DFT results

r2SCAN+rVV10 run on monoclinic SnBi2Te5 (Pm) finished: volume = 33.9 A^3/atom
r²SCAN run on monoclinic InRbGeCl6 (P2_1/c) finished: volume = 29.5 A^3/atom
SCAN run on trigonal MoLa2O6 (P-3c1) finished: volume = 12.4 A^3/atom [experiment: MoLa2O6 (I-42m): volume = 14.85 Å³/atom (diffraction)]
HSE06 run on orthorhombic TlRbI2Br2 (Pnma) finished: volume = 50.0 A^3/atom
r2SCAN+U run on monoclinic Ni2YF7 (P2_1) finished: volume = 11.7 A^3/atom
r²SCAN run on orthorhombic TiScMgS4 (Imma) finished: volume = 20.8 A^3/atom
r²SCAN run on monoclinic Mg2Y2O5 (P2_1/m) finished: volume = 12.6 A^3/atom
r2SCAN+rVV10 run on tetragonal SnCoNiCuS4 (I-4) finished: volume = 18.9 A^3/atom
r2SCAN+rVV10 run on monoclinic MoZr2O7 (P2_1/c) finished: volume = 12.1 A^3/atom
r2SCAN+rVV10 run on monoclinic InCuBi2O6 (C2/m) finished: volume = 13.5 A^3/atom
r2SCAN+rVV10 run on monoclinic Te2S5 (C2) finished: volume = 27.5 A^3/atom
r²SCAN run on trigonal ReMn2O6 (P-31m) finished: volume = 9.9 A^3/atom